Calculated properties

PBE predicts that ScTe (F-43m) (remark: doubtful: it includes the strain energy of another functional's geometry) has a formation energy per atom of -0.77 eV atom⁻¹.
r2SCAN gives W₃Mo₅N₈ (P3m1) (+0.8% uniaxial strain along [0001]) an average transverse strain of -0.184 %.
PBEsol predicts that FeCoNi (P3m1) (+2% uniaxial strain along [0001], other dimensions held) has a total magnetic moment per atom of 1.57 Bohr magnetons per atom. When unstrained Fe0.3333Co0.3333Ni0.3333 (alloy, Fm-3m) is measured, the saturation moment per atom is 1.7 μB (5 K, SQUID magnetometry).
PBE predicts that B₂Al₂N₃P (Pmm2) (remark: doubtful: it includes the strain energy of another functional's geometry) has a formation energy per atom of -0.57 eV atom⁻¹.
PBE predicts that LuTiTeO₆ (P312) has a crystal density of 6.525 g/cm3, an average nearest-neighbour interatomic distance of 2.029 angstrom, an a-axis length of 5.262 angstrom, a length of lattice vector c of 4.738 angstrom and a Te-site bond length averaged over the 6 nearest neighbours of 2.047 angstrom.
PBE gives Fe₂RuPd (P4/mmm) (remark: not the ground state) a DOS near EF (about ±0.2 eV) of 1.091 states/eV per atom, a ⟨vF⟩ of 2.960 10⁵ m/s, a spin polarization near the Fermi level of 0.97 % and a max. atomic spin moment ms of 2.446 μB.
PBEsol predicts that MoAg₆ (Fm-3m) (-0.5% uniaxial strain along [111]) has an a-axis length of 8.046 angstrom, a crystal density of 9.475 g/cm3, an average nearest-neighbour interatomic distance of 2.838 angstrom, a shortest Ag–X distance (X in the first shell) of 2.838 angstrom, a maximum first-shell bond length around silver of 2.851 angstrom and an average transverse strain of 0.186 %.
r2SCAN predicts that Al₃In₂P₃Sb₂ (Cm) has a computed E_gap of 1.33 eV.
revPBE predicts that α-MnS (Fm-3m) (at 6 GPa) (remark: not the ground state; doubtful) has a total magnetic moment per atom of 2.19 Bohr magnetons per atom.
PW91 gives Ni₃Zn₃GaSb (Amm2) a DOS near EF (about ±0.2 eV) of 0.413 states/eV per atom.
MACE-MPA-0 (machine-learned potential) predicts that CsNaNiF₆ (F-43m) has a lowest optical-branch frequency at the BZ center (negative for an imaginary mode) of -93.67 cm-1.
PBEsol predicts that a sheet of Sb2S3 (remark: without LO-TO splitting) has a top zone-centre optical mode of 290 cm-1.
PET-OMat-S (machine-learned potential) gives Co₂Si (P6₃/mmc) an average volume per atom of 10.7 Å³/atom. Experiment gives Co2Si (Pnma) a volume of 10.89 Å³/atom (diffraction).
PET-OMAD-S+D3(BJ) (machine-learned potential) predicts that Cd2Hg2STe3 (Pm) (+2.4% biaxial strain in the (100) plane) has an average volume per atom of 31.0 Å³/atom.
SevenNet-l3i5 (machine-learned potential) gives In3P2Sb (I-4m2) (at 4.5 GPa) a lowest optical-branch frequency at the BZ center (negative for an imaginary mode) of 45.32 cm-1.
PET-OMat-S (machine-learned potential) gives cubic SrRuO₃ (Pm-3m) (remark: not the ground state) an average volume per atom of 12.5 Å³/atom. Experiment gives SrRuO3 (Pnma) a volume of 12.08 Å³/atom (diffraction).
PBE+U gives InFeO₃ (Cmcm) a formation energy per atom of -1.84 eV atom⁻¹.
HSE06@PBE gives K2Na2OBr2 (I4/mmm) a computed lowest direct bandgap of 2.700 eV.
HSE06@PBE predicts that BaAl₂SnO₆ (R32) has a computed E_gap of 1.71 eV.
PBE gives CrWCN (R3m) an average volume per atom of 9.9 Å³/atom.
MACE-MPA-0 (machine-learned potential) predicts that Sc3YN (Pm-3m) has a polycrystalline shear modulus in the Voigt-Reuss-Hill approximation of 36.50 GPa, a Hill-averaged Young's modulus of 91.82 GPa, an elastic constant C11 of 92.95 GPa, an elastic constant C12 of 48.21 GPa, an elastic constant C44 of 50.69 GPa and a Hill-averaged Poisson ratio of 0.258.
PBEsol gives RbGeBrI₂ (Cm) (+2.4% uniaxial strain along [001]) an average transverse strain of -0.221 %.
r2SCAN predicts that WGeSi (Cm) (-3% uniaxial strain along [010]) has an average volume per atom of 14.0 Å³/atom.
PBEsol predicts that LuYTa₂O₈ (C2) has a formation energy per atom of -3.31 eV atom⁻¹.
PBEsol predicts that ScTaO₄ (Cmmm) (on the lattice of YTaO4) (remark: doubtful) has a CBM effective mass of 0.91 m_e.
PBE gives FeNiO2 (P4/mmm) a max. atomic spin moment ms of 3.748 μB and a total-energy difference E − E(ordered R-3m) of -83.43 meV per atom.
PBEsol gives RbInClBr (P4mm) an average volume per atom of 29.6 Å³/atom.
PBE+D3(BJ) gives SnSSe (Cm) (+1.6% biaxial strain in the (001) plane, other dimensions held) a hole effective mass mh* harmonically averaged over directions of 0.608 m_e, a strain energy per atom of 5.187 meV per atom and an average in-plane stress (σxx + σyy)/2 (tensile > 0) of 2.132 GPa.
PBEsol predicts that SnSi₅ (I-4m2) (remark: doubtful: differences from other cells or methods may come from unequal k-meshes, smearings or other settings) has a lowest optical-branch frequency at the BZ center (negative for an imaginary mode) of 81.15 cm-1.
PBEsol predicts that Fe₂Ru₃Ni₃ (Pmmm) (-1.2% uniaxial strain along [010]) has an average volume per atom of 11.7 Å³/atom.
PBE gives Rb2AgBiCl6 (P4/mmm) (remark: without LO-TO splitting) a top zone-centre optical mode of 235 cm-1.
PET-OMAD-S (machine-learned potential) predicts that CaCd₂P₂ (P-3m1) has an average volume per atom of 21.6 Å³/atom. In the lab, it shows a volume of 22.28 Å³/atom (diffraction).